First-principles data

Calculations on ZnTiIr2 in Fm-3m (-2.4% biaxial strain in the (111) plane, other dimensions held) with PW91 (remark: doubtful) yield a density of states within about 0.2 eV of the Fermi level of 0.095 states/eV per atom.
With PET-OMAD-S (machine-learned potential), we obtain for trigonal HfSiC<sub>2</sub> in #156 a volume of 13 Å³/atom.
Calculations on trigonal MgZnSe<sub>2</sub> in #156 with DFT-LDA yield a theoretical band gap of 1.8 eV.
With DFT (PBEsol), we obtain for orthorhombic Os<sub>2</sub>Si<sub>3</sub> in #60 ((001) in-plane biaxial strain of +1.5%) a lattice constant a of 11.32 Å, a lattice constant b of 9.105 Å, a lattice constant c of 5.525 Å, a density of 10.85 g/cm³, a mean distance to the nearest neighbour of 2.381 Å and a shortest distance from Os to its first shell of neighbours of 2.362 Å. In the lab, Os2Si3 (Pbcn) shows a = 11.094, b = 8.927, c = 5.551 Å (diffraction, on the paper's own axes). In the lab, unstrained Os2Si3 (orthorhombic Ru2Ge3 type, Pbcn) shows a density of 11.15 g/cm³ (X-ray density).
With DFT (PBEsol), we obtain for ScSi2NbO8 in I-4m2 a mean electron mass of 1.94 m_e.
With HSE06@PBE, we obtain for cubic GeSn<sub>5</sub>N<sub>8</sub> in #216 a theoretical smallest direct gap of 1.457 eV.
With DFT (PBEsol), we obtain for B4 MgSe (+4.5% (11-20) biaxial strain, out-of-plane dimension fixed) a mean distance to the nearest neighbour of 2.636 Å, a shortest distance from Se to its first shell of neighbours of 2.636 Å and a longest distance from Se to its first shell of neighbours of 2.663 Å.
Calculations on orthorhombic Hf<sub>3</sub>ZrO<sub>8</sub> in #38 (+1% [001] uniaxial strain) with DFT (r2SCAN) yield a lattice constant a of 3.569 Å, a lattice constant b of 7.133 Å, a lattice constant c of 10.48 Å, a density of 9.397 g/cm³, a mean distance to the nearest neighbour of 2.052 Å and a shortest distance from Zr to its first shell of neighbours of 2.066 Å.
With DFT (PBE), we obtain for tetragonal LaNi<sub>2</sub>P<sub>2</sub> in #139 a volume of 16 Å³/atom. Measurements on it find a volume of 15.47 Å³/atom (diffraction).
Calculations on Si-II with LAK yield a volume of 15 Å³/atom. Experimentally, Si (Fd-3m) has a volume of 20.02 Å³/atom (diffraction).
Calculations on t-ZrO<sub>2</sub> with CHGNet 0.3.0 (machine-learned potential) yield a lowest optical phonon at the zone centre (negative if imaginary) of -78.69 cm⁻¹.
With PET-OMAD-S (machine-learned potential), we obtain for rhombohedral Al4C3 in R-3m (+3% biaxial strain in the (0001) plane, other dimensions held) an energy relative to the unstrained cell of 26.27 meV/atom and a mean in-plane stress, positive in tension of 11.39 GPa.
With PBE0@PBE, we obtain for trigonal BeZn<sub>3</sub>S<sub>4</sub> in #156 a theoretical smallest direct gap of 4.563 eV.
With rev-vdW-DF2, we obtain for monoclinic PbGeO<sub>2</sub> in #8 a density of 7.485 g/cm³, a mean distance to the nearest neighbour of 2.094 Å, a lattice constant a of 4.924 Å, a lattice constant b of 4.828 Å, a lattice constant c of 11.67 Å and a β of the conventional cell of 94.11 °.
With optB86b-vdW, we obtain for tetragonal SrCaTi<sub>2</sub>O<sub>6</sub> in #123 (at the lattice parameters of BaCaTi<sub>2</sub>O<sub>6</sub>) a theoretical band gap of 1.8 eV.
With MACE-MPA-0 (machine-learned potential), we obtain for trigonal TaNb<sub>2</sub>P<sub>3</sub> in #164 a lowest optical phonon at the zone centre (negative if imaginary) of 70.32 cm⁻¹.
Calculations on a sheet of InGaSe2 (+2.4% biaxial strain in its plane) with DFT (PBEsol) (remark: doubtful) yield an ionization energy of 5.9 eV.
With RPBE, we obtain for cubic CsPbCl<sub>3</sub> in #221 (at the lattice parameters of CsPbBr<sub>3</sub>) a shear modulus (Hill average) of 6.27 GPa, a Young's modulus (Hill average) of 15.33 GPa, an elastic constant C11 of 19.27 GPa, an elastic constant C12 of 4.17 GPa and an elastic constant C44 of 5.54 GPa. As measured, unstrained CsPbCl3 (cubic perovskite, Pm-3m) has a shear modulus of 5.67 GPa (323 K, Hill average of single-crystal constants, pulse ultrasonic elastic constants).
Calculations on trigonal Cd<sub>2</sub>Zn<sub>2</sub>S<sub>3</sub>Se in #156 with DFT (PBEsol) yield a density of 4.837 g/cm³, a mean distance to the nearest neighbour of 2.421 Å, a lattice constant a of 3.994 Å, a lattice constant c of 13.19 Å and a mean distance from the Zn site to its 4 nearest neighbours of 2.413 Å.
With PET-MAD-S 1.6+D3(BJ) (machine-learned potential), we obtain for rhombohedral BiSbSeTe<sub>2</sub> in #160 a shear modulus (Hill average) of 18.91 GPa, a Young's modulus (Hill average) of 47.29 GPa, an elastic constant C11 of 68.12 GPa, an elastic constant C12 of 20.11 GPa, an elastic constant C13 of 19.20 GPa and an elastic constant C33 of 39.90 GPa.
With PET-OMat-S (machine-learned potential), we obtain for monoclinic AlScTa<sub>2</sub>O<sub>8</sub> in #3 (pressurized to 12 GPa) a volume of 11 Å³/atom.
Calculations on monoclinic Li<sub>3</sub>Cu<sub>5</sub>O<sub>4</sub> in #5 (at the lattice parameters of In<sub>3</sub>Cu<sub>5</sub>O<sub>4</sub>) with DFT (r2SCAN) yield a mean distance to the nearest neighbour of 1.838 Å and a mean distance from the Li site to its first shell of neighbours of 2.254 Å.
With MACE-MPA-0 (machine-learned potential), we obtain for trigonal CrNbN<sub>2</sub> in #156 a volume of 11 Å³/atom.
Calculations on a freestanding sheet of NbSe<sub>2</sub> (+1.2% in-plane biaxial strain) with DFT (PBEsol) yield a density of states within about 0.2 eV of the Fermi level of 0.884 states/eV per atom, an energy relative to the unstrained cell of 3.364 meV/atom and a mean in-plane stress, positive in tension of 1.455 N/m.